DFT results

hexagonal La$_{5}$Sn$_{3}$Se in P6$_{3}$/mcm, No. 193 | r2SCAN+rVV10 | theoretical density 6.57 g/cm3 | signed distance to the hull of all other phases (positive above) -15 meV per atom | E$_{coh}$ 5.06 eV atom⁻¹ | density of states at the Fermi level 0.47 per eV per atom
monoclinic SrLaZnSbO$_{6}$ in Pc, No. 7 | DFT-r2SCAN | theoretical density 6.60 g/cm3 | signed distance to the hull of all other phases (positive above) -2 meV per atom | E$_{coh}$ 5.24 eV atom⁻¹
cubic Sc$_{6}$Nb$_{2}$C$_{7}$ in P4$_{3}$32, No. 212 | DFT-r2SCAN | modulus of rigidity (G) 116 GPa | elastic modulus 280 GPa
ordered Ba₀.₅Sr₀.₅HfPd₂ in P4/mmm | DFT-PBEsol | mean atomic volume 22 Å³ per atom
tetragonal MnPtI$_{4}$ in P4$_{2}$/mcm, No. 132, (110) surface | r2SCAN+U+rVV10 | ionization potential 5.9 eV
orthorhombic Hf$_{2}$TiO$_{6}$ in Pbcn, No. 60, (010) surface | r2SCAN+U | surface energy 1.3 J/m^2
monoclinic La$_{2}$Zr$_{4}$Al$_{3}$C$_{3}$ in C2/m, No. 12 | DFT-r2SCAN | E$_{f}$ -0.7 eV atom⁻¹
rhombohedral Tl$_{2}$Zn$_{3}$Mo$_{6}$O$_{16}$ in R$\bar{3}$m, No. 166 | DFT-r2SCAN | magnetization M 0.0 μB/atom
Sc3In2N2 in P-3m1 | DFT-r2SCAN | magnetization M 0.0 μB/atom
Ba2BiTaO6 in R-3 | the study of doping limits (r2SCAN, against HSE06's band edges) | p-type dopability limit above the valence band edge 0.54 eV
tetragonal NaAlSe$_{2}$ in I4/mcm, No. 140 | DFT-r2SCAN | mean atomic volume 23 Å³ per atom; vs experimental value: NaAlSe2 (C2/c): volume = 24.88 Å³/atom (diffraction)
Li2MoO4 in R-3 | DFT-r2SCAN | mean atomic volume 13 Å³ per atom; vs experimental value: volume = 13.49 Å³/atom (150 K, diffraction)
monoclinic In$_{8}$Ge$_{7}$O$_{24}$(CO$_{4}$) in Cm, No. 8, (010) surface | DFT-r2SCAN | surface energy 1.2 J/m^2
hexagonal Ba$_{10}$V$_{6}$O$_{25}$ in P$\bar{6}$, No. 174 | DFT-HSE06 | mean atomic volume 18 Å³ per atom
triclinic Cs$_{4}$Ga$_{2}$(NH$_{2}$)(OH)$_{2}$F$_{7}$ in P1, No. 1 | DFT-HSE06 | mean atomic volume 18 Å³ per atom
tetragonal Na$_{2}$O$_{2}$ in I4$_{1}$/acd, No. 142 | DFT-r2SCAN | E$_{f}$ -1.2 eV atom⁻¹; vs experimental value: Na2O2 (P-62m): formation enthalpy = -504.6 kJ/mol (298 K)